AlB2-type ScB2 (P6/mmm) (+1.6% biaxial strain in the (0001) plane) was studied in DFT (r2SCAN) (remark: without LO-TO splitting), where its highest zone-center phonon frequency equals 734 cm⁻¹. SnHf2SiO8 (C2/m) was studied in DFT-PBEsol (remark: doubtful: two programs disagree under PBEsol; without LO-TO splitting), where its highest zone-center phonon frequency equals 806 cm⁻¹. Within DFT-PBEsol, N2 Ti1 Zr1 (No. 59) (remark: without LO-TO splitting) is found to have a highest zone-center phonon frequency of 559 cm⁻¹. Within DFT (r2SCAN), Rb2CaCl2Br2 (I4/mmm) (remark: without LO-TO splitting) is found to have a highest zone-center phonon frequency of 298 cm⁻¹. Within DFT (r2SCAN), Ag2 Au1 Mg3 Pd6 (No. 12) (under biaxial strain of -0.8% in the (001) plane) (remark: without LO-TO splitting) is found to have a highest zone-center phonon frequency of 249 cm⁻¹. Within DFT-PBEsol, Mg3 S7 Zn4 (No. 160) (remark: without LO-TO splitting) is found to have a highest zone-center phonon frequency of 418 cm⁻¹. RbK2LaBr6 (R3) (-1% biaxial strain in the (0001) plane) was studied in DFT-PBEsol (remark: without LO-TO splitting), where its highest zone-center phonon frequency equals 163 cm⁻¹. Within DFT (r2SCAN), As1 Fr1 Na2 Te4 (No. 121) (remark: without LO-TO splitting) is found to have a highest zone-center phonon frequency of 230 cm⁻¹. Within BEEF-vdW, Al4 As3 P1 (No. 156) (remark: without LO-TO splitting) is found to have a highest zone-center phonon frequency of 425 cm⁻¹. zinc-blende SiGe was studied in DFT (r2SCAN) (remark: without LO-TO splitting), where its highest zone-center phonon frequency equals 416 cm⁻¹. Experimentally, Si0.5Ge0.5 (diamond-type random alloy, Fd-3m) has a highest zone-centre phonon of 490 cm⁻¹ (film, 300 K, Raman scattering). Within MACE-MPA-0 (machine-learned potential), TiCr2SiC4 (P3m1) (remark: without LO-TO splitting) is found to have a highest zone-center phonon frequency of 639 cm⁻¹. Within PET-OMAD-S+D3(BJ) (machine-learned potential), In5GaSe3S3 (P3m1) (+2.25% biaxial strain in the (0001) plane, other dimensions held) (remark: without LO-TO splitting) is found to have a highest zone-center phonon frequency of 274 cm⁻¹. Bi1 Sb1 Ti2 Zr2 (No. 107) was studied in DFT (r2SCAN) (remark: without LO-TO splitting), where its highest zone-center phonon frequency equals 290 cm⁻¹. Cu2GeS2Te (Imm2) was studied in DFT (r2SCAN) (remark: without LO-TO splitting), where its highest zone-center phonon frequency equals 369 cm⁻¹. Co1 Ga1 Ru1 Ti1 (No. 216) (under 4 GPa) was studied in HISS (remark: without LO-TO splitting), where its highest zone-center phonon frequency equals 296 cm⁻¹. Within Stillinger-Weber (force field), Hg1 S5 Zn4 (No. 82) (remark: without LO-TO splitting) is found to have a highest zone-center phonon frequency of 463 cm⁻¹. Ca1 O2 Sr1 (No. 123) (under 6 GPa) was studied in rigid-ion Morse (force field) (remark: without LO-TO splitting), where its highest zone-center phonon frequency equals 537 cm⁻¹. P1 Ru1 Se1 (No. 14) was studied in DFT-PBEsol (remark: without LO-TO splitting), where its highest zone-center phonon frequency equals 392 cm⁻¹. CsSnGaF6 (P1) (-1.2% uniaxial strain along [001]) was studied in DFT-PBEsol (remark: without LO-TO splitting), where its highest zone-center phonon frequency equals 529 cm⁻¹. Within PET-OMAD-S (machine-learned potential), TiTaNb2 (F-43m) (remark: without LO-TO splitting) is found to have a highest zone-center phonon frequency of 218 cm⁻¹. Within DFT (LDA), In1 Na2 Pb1 (No. 216) (remark: without LO-TO splitting) is found to have a highest zone-center phonon frequency of 161 cm⁻¹. Within PET-MAD-S 1.6 (machine-learned potential), In1 Mg3 Ni2 Rh2 (No. 69) (remark: without LO-TO splitting) is found to have a highest zone-center phonon frequency of 334 cm⁻¹. Within DFT (r2SCAN), Al2 Ge1 Mn2 (No. 164) (remark: without LO-TO splitting) is found to have a highest zone-center phonon frequency of 362 cm⁻¹. Within DFT (r2SCAN), Si7 Sn1 (No. 121) (under 2 GPa) (remark: without LO-TO splitting) is found to have a highest zone-center phonon frequency of 519 cm⁻¹.